Computed values

According to LAK, W4Mo (R-3m) has a theoretical band-gap energy of 0.00 eV.
At the DFT-PBE level, Ni6AlBi (Pmm2) shows a theoretical band-gap energy of 0.00 eV.
According to hybrid DFT (HSE06), In3PAs2 (P3m1) has a theoretical band-gap energy of 0.48 eV. Measurements on In3PAs2 (alloy, F-43m) find a band gap of 0.7 eV (0 K, transmission edge and photoluminescence).
At the HSEsol level, Cr4OTe3Cl4 (Pmm2) shows a theoretical band-gap energy of 0.00 eV.
At the r²SCAN+D3(BJ) level, NbOCl3 (P42/mnm) (-2.4% biaxial strain in the (001) plane) shows a theoretical band-gap energy of 2.72 eV.
At the DFT-PBE level, SrGaAl2Si (P-3m1) shows a theoretical band-gap energy of 0.00 eV.
According to DFT-PBEsol, cerium (Ce) (Fm-3m) (initial structure: C2/m) has a theoretical band-gap energy of 0.00 eV. As measured, Ce (β, hexagonal, P63/mmc) has a band gap of 0 eV (metallic, no gap).
According to r²SCAN0, Sc2InAlO6 (R3) (ordered, space group R3, 46% unlike pairs) has a theoretical band-gap energy of 6.16 eV.
At the DFT-PBEsol level, MgZnO2 (R-3m) ([1-100] axis strained uniaxially by -1.6%) shows a theoretical band-gap energy of 2.53 eV. Measurements on Mg0.5Zn0.5O (alloy) find a band gap of 4.5 eV (film, metastable solid solution).
At the PBE+D3 level, Ag6ZnSn (Pmm2) shows a theoretical band-gap energy of 0.00 eV.
At the PBE0@PBE level, Li4TeO5 (P-1) (under biaxial strain of -1.5% in the (010) plane) shows a theoretical band-gap energy of 5.48 eV.
At the GLLB-SC level, Hf2Sn2SeS7 (P1) shows a theoretical band-gap energy of 0.73 eV.
At the DFT (LDA) level, ZnIn2SnO6 (P-6m2) shows a theoretical band-gap energy of 0.00 eV.
According to PBE0@PBE, SnSi3Ge4 (Pmm2) (remark: doubtful: the step to a band edge, which was taken from another method's bands, may not hold here) has a theoretical band-gap energy of 1.36 eV.
At the DFT (r2SCAN) level, PbTiO2S (P4mm) (at 20 GPa) (remark: doubtful: so small a gap may close between the k-points) shows a theoretical band-gap energy of 0.05 eV.
At the HSE06@PBE level, MgZnSi2As4 (I-4) shows a theoretical band-gap energy of 1.80 eV.
According to hybrid DFT (HSE06), GeSi2O6 (C2) ([100] axis strained uniaxially by -1.2%) has a theoretical band-gap energy of 6.53 eV.
According to DFT-PBE, HfZrS2Se2 (Cm) (+2.25% strain along the [001] axis, no transverse cell relaxation) has a theoretical band-gap energy of 0.54 eV.
At the revPBE level, CdHgTe2 (P-4m2) (remark: doubtful: so small a gap may close between the k-points) shows a theoretical band-gap energy of 0.05 eV.
According to HSE06@PBE, Li2TaNbO6 (R-3) ([1-100] axis strained uniaxially by +2.4%) has a theoretical band-gap energy of 4.67 eV.
At the WC+SOC level, Ta4Ge3 (C2/m) shows a theoretical band-gap energy of 0.00 eV.
According to hybrid DFT (HSE06), BNO4 (I-4) has a theoretical band-gap energy of 8.81 eV.
At the GFN1-xTB (tight binding) level, GeSi5N8 (I-4) (+3% biaxial strain in the (001) plane, other dimensions held) shows a theoretical band-gap energy of 2.99 eV.
At the PBE0@PBE level, La2YAl3O9 (P-3m1) shows a theoretical band-gap energy of 5.68 eV.